First-principles data

hcp Sr in P63/mmc
functional: PBEsol
ρ: 2.785 g/cm3
mean distance to the closest neighbouring atom: 4.175 Å
unit cell dimension a: 4.175 Å
cell length c: 6.923 Å
shortest Sr–X distance (X any atom): 4.175 Å
observed: density = 2.55 g/cm³ (hcp, 521 K, X-ray), a = 4.32, c = 7.06 Å (β, hcp)

Ta2VO6 in P42/mnm, spins ferromagnetic
functional: PBE+U
max. atomic spin moment ms: 2.415 Bohr magnetons

Al2SeS in Pmn21
functional: PET-MAD-S 1.6 (machine-learned potential)
atomic volume: 24.7 Å³ per atom

HAlO2 in Pmmn
functional: PBE+D3(BJ)
ρ: 3.094 g/cm3
mean distance to the closest neighbouring atom: 1.431 Å
unit cell dimension a: 2.895 Å
cell length b: 3.750 Å
cell length c: 5.930 Å
shortest Al–X distance (X any atom): 1.877 Å
observed: HAlO2 (diaspore, Pnma): density = 3.39 g/cm³ (single crystal, natural crystal, Turkey)

Cs2S3 in Cmc21
functional: PBE
unit cell dimension a: 7.829 Å
cell length b: 11.20 Å
cell length c: 8.411 Å
ρ: 3.261 g/cm3
mean distance to the closest neighbouring atom: 2.642 Å
observed: a = 7.712, b = 10.939, c = 8.111 Å (diffraction, on the paper's own axes), density = 3.47 g/cm³

La2Nb2O9 in C2/m
functional: PBE
atomic volume: 15.1 Å³ per atom

Td-WSe2
functional: LDA
theoretical bandgap energy: 0.00 eV
observed: WSe2 (P63/mmc): band gap = 1.22 eV (indirect)

rock-salt YN
functional: r2SCAN
unit cell dimension a: 4.896 Å
ρ: 5.824 g/cm3
mean distance to the closest neighbouring atom: 2.448 Å
observed: a = 4.877 Å (NaCl type, 296 K), density = 5.9 g/cm³

VCuKN2 in P-4m2, ε_[110] = +2%, uniaxial
functional: SevenNet-0 (machine-learned potential)
E(ε) − E(0): 2.421 meV per atom
σ_uniaxial (tensile > 0): 2.530 GPa

Ni3PdGeSi in Pmma, pressurized to 6 GPa
functional: PBE
atomic volume: 12.2 Å³ per atom

Dy2Eu3Rh3 in P63/mcm
functional: PBE+U
atomic volume: 25.6 Å³ per atom

GaBAsSb in Pmm2
functional: PET-OMat-S (machine-learned potential)
formation enthalpy: 0.18 eV/atom

Nb2PdS4Se2, 2D form
functional: LDA
theoretical bandgap energy: 0.00 eV

Ga2TeSe in R3m, (0001) in-plane biaxial strain of +2%
functional: HSE06@PBE
remark: doubtful: the gap is so narrow that the bands may be crossed or inverted
theoretical lowest direct band-gap energy E_dir: 0.103 eV
observed: GaTe0.5Se0.5 (alloy, monoclinic, C2/m): band gap = 1.8 eV (nanostructure, photoluminescence)

Ga2AsSb in P-4m2
functional: LAK
DOS near EF (about ±0.2 eV): 0.361 states/eV per atom

NiMnPtPdCo2Fe2 in R3m, pressurized to 3 GPa
functional: PBE
density of states at the Fermi level: 1.193 states/eV per atom
degree of spin polarisation around EF: -65.61 %
max. atomic spin moment ms: 3.305 Bohr magnetons

Al3As3N8 in Pm
functional: PET-OMat-S (machine-learned potential)
atomic volume: 12.1 Å³ per atom

GeSi3O8 in C2
functional: rigid-ion Morse (force field)
atomic volume: 14.5 Å³ per atom

SnSiC2 in P-6m2
functional: r2SCAN
theoretical lowest direct band-gap energy E_dir: 0.871 eV

rock-salt TiN in Fm-3m, ε_[110] = +0.75%, uniaxial
functional: PET-OMAD-S (machine-learned potential)
atomic volume: 9.3 Å³ per atom
observed: unstrained TiN (Fm-3m): volume = 9.49 Å³/atom (diffraction)

SiGe in Pmma, -1% biaxial strain in the (010) plane
functional: Tersoff (force field)
lowest zone-center optical phonon frequency (negative if imaginary): 178.5 cm^-1

Hf3CN2 in P2/m, biaxially strained by +3% in the (100) plane, cell otherwise fixed
functional: PBEsol
DOS near EF (about ±0.4 eV): 0.268 states/eV per atom
E(ε) − E(0): 40.90 meV per atom
direction-averaged in-plane stress σip (positive for tension): 17.64 GPa

ThC in Fm-3m, fixed ThN cell
functional: PBEsol
bulk modulus B: 189 GPa
observed: unstrained ThC (Fm-3m): bulk modulus = 109 GPa

LaCuO2 in R-3m
functional: SevenNet-0+D3(BJ) (machine-learned potential)
remark: doubtful: it relaxed to a cell whose proportions differ from the given one's by over 8%
lowest zone-center optical phonon frequency (negative if imaginary): -77.01 cm^-1